Calculated properties

Q: What does OFR2 give for Freon 13 [Cmc2_1] (at 4.5 GPa)?
A: The calculated smallest direct gap is 7.034 eV.

Task: estimate the GGA-PBEsol result for Ba4Zr3TiO12 [P4/mmm] (at 4 GPa).
Answer: calculated smallest direct gap 2.039 eV

Task: estimate the SCAN0 result for BaMgF4 [Cmcm].
Answer: calculated smallest direct gap 10.46 eV
In the lab, BaMgF4 (Cmc21) shows an optical gap of 9.5 eV (absorption onset from transmission and excitation spectra).

Q: What does sX-LDA give for Ca5Se4Te [I4/m]?
A: The calculated smallest direct gap is 2.996 eV.

Q: What does r²SCANh give for Sn2Ge5Se3Te4 [Cm] (+3% biaxial strain in the (100) plane) (remark: doubtful)?
A: The calculated smallest direct gap is 0.587 eV.

Task: estimate the GGA-PBEsol result for BaSr2ZnTe4 [P2/m].
Answer: calculated smallest direct gap 0.381 eV

Q: What does HSE give for InAl2PSb2 [Cm]?
A: The calculated smallest direct gap is 1.209 eV.

Q: What does LDA give for beta-stannous sulfide [Cmcm] (+1% biaxial strain in the (001) plane)?
A: The calculated smallest direct gap is 0.668 eV.
Experiment gives unstrained SnS (alpha-SnS, orthorhombic Pnma) a smallest direct gap of 1.3 eV (single crystal, 300 K, spectroscopic ellipsometry).

Q: What does r²SCAN+D4 give for antimony oxysulfide [C2/m]?
A: The calculated smallest direct gap is 1.524 eV.

Task: estimate the HSE06@PBE result for Mg2CdZnO4 [Pm] (+0.8% uniaxial strain along [100]).
Answer: calculated smallest direct gap 2.950 eV

Task: estimate the DD-RSH-CAM result for Ta2SnO6 [C2/m] (-2.4% biaxial strain in the (001) plane).
Answer: calculated smallest direct gap 4.222 eV

Q: What does r²SCAN0 give for Na2InH5 [P4/mmm]?
A: The calculated smallest direct gap is 2.653 eV.

Task: estimate the PBEsol+D3(BJ) result for SnSeS [P3m1].
Answer: calculated smallest direct gap 0.862 eV

Q: What does HSE give for CdTiN2 [P3m1]?
A: The calculated smallest direct gap is 1.689 eV and the hole mass (harmonic mean over directions) is 0.408 m_e.

Q: What does r²SCAN+D3(BJ) give for IF5 [Cmc21] (+3% biaxial strain in the (001) plane)?
A: The calculated smallest direct gap is 5.306 eV.

Task: estimate the HSE06+D3(BJ) result for LiH4PCO3 [P21/c] (+2.4% uniaxial strain along [010]).
Answer: calculated smallest direct gap 7.731 eV, hole mass (harmonic mean over directions) 3.746 m_e, energy relative to the unstrained cell 0.722 meV/atom and uniaxial stress, positive in tension 1.063 GPa

Q: What does HSE12 give for KScTe2 [R-3m]?
A: The calculated smallest direct gap is 2.563 eV and the hole mass (harmonic mean over directions) is 0.305 m_e.

Q: What does RS-DDH give for LiCaLuF6 [P3] (+1.6% uniaxial strain along [1-100])?
A: The calculated smallest direct gap is 12.42 eV.

Q: What does PBEsol+D3 give for Na3AuTe2 [I4_132]?
A: The calculated smallest direct gap is 2.041 eV.

Task: estimate the B3PW91 result for K2TeBrCl5 [I4mm] (-1.2% uniaxial strain along [100]).
Answer: calculated smallest direct gap 3.733 eV

Q: What does HSE give for dialuminium titanium pentaoxide [Pnnm] (at 5 GPa)?
A: The calculated smallest direct gap is 5.603 eV.

Q: What does HSE give for Sc3SbIn2F14 [Imm2] (at 10 GPa)?
A: The calculated smallest direct gap is 4.689 eV.

Task: estimate the DD-PBE0 result for Mg2ZnBN3 [P6_3/mmc] (-2.25% biaxial strain in the (0001) plane).
Answer: calculated smallest direct gap 2.529 eV

Q: What does HSE give for HfSn3S6Se2 [C2]?
A: The calculated smallest direct gap is 1.026 eV.

Task: estimate the rVV10 result for C10H2I2O2S2 [C2/c].
Answer: calculated smallest direct gap 0.537 eV

Q: What does HSE give for CsRbBr2F4 [R-3m]?
A: The calculated smallest direct gap is 5.153 eV, the elastic constant C11 is 11.77 GPa, the elastic constant C12 is 14.05 GPa, the elastic constant C13 is 13.46 GPa, the elastic constant C33 is 48.58 GPa and the elastic constant C44 is 7.20 GPa.

Task: estimate the HSE result for CaTiNb2O8 [I-4m2].
Answer: calculated smallest direct gap 3.370 eV and median energy of the optical transitions 8.465 eV

Task: estimate the DD-RSH-CAM result for C2H12B2N2 [P2_1/c].
Answer: calculated smallest direct gap 9.973 eV

Task: estimate the GW (G0W0@PBE) result for AlBN2 [P-4m2] (+3% biaxial strain in the (110) plane).
Answer: calculated smallest direct gap 4.549 eV

Task: estimate the HLE17 result for AgAl3Bi2Se2 [P-4m2].
Answer: calculated smallest direct gap 0.179 eV

Task: estimate the evGW0@r²SCAN result for RbPbBi [P6_3mc] (+1% biaxial strain in the (11-20) plane).
Answer: calculated smallest direct gap 0.568 eV

Q: What does r²SCAN give for Hg2Cd2S3Te [Cm] (on the lattice of Hg2Zn2S3Te) (remark: doubtful: the cells may differ in a second way, such as a distortion that only some of them made, so their differences needn't come from the stated change)?
A: The calculated smallest direct gap is 0.211 eV.